HfZr5Rh4Cu2 [I4mm], +4.5% biaxial strain in the (110) plane | DFT (r2SCAN) | volume 17.8 Å³/atom
L12 Fe₃Ge | hybrid DFT (HSE06) | volume 12.8 Å³/atom; vs expt.: Fe3Ge (P63/mmc): volume 12.21 Å³/atom (diffraction)
La₂B [R-3m] | DFT (PBEsol) | volume 27.8 Å³/atom
Cu₇Te [Fm-3m] | PET-MAD-S 1.6 (machine-learned potential) | volume 13.2 Å³/atom
MgLa₂SnO₆ [R-3], +0.8% uniaxial strain along [0001] | DFT (PBEsol) | volume 12.8 Å³/atom
Ba2Mn4Pb3Ge [Amm2] | DFT (PBEsol) (remark: not the ground state) | volume 25.0 Å³/atom
Zr3SeS [Cmcm] | rVV10 | volume 21.3 Å³/atom
CdTl₄P₄S [R3m], at 1 GPa | DFT (PBEsol) | volume 26.3 Å³/atom
Ti₃Au [Cmcm] | r²SCAN+SOC | volume 16.8 Å³/atom; vs expt.: Ti3Au (Pm-3m): volume 17.83 Å³/atom (diffraction)
LaNi₂Ga [R-3m] | vdW-DF2 | volume 19.9 Å³/atom
TiPd₂Zn [P4/mmm] | DFT (r2SCAN) | volume 14.9 Å³/atom
Pb₃ZnS₃Te [Pm] | rMS-RPBEl | volume 33.2 Å³/atom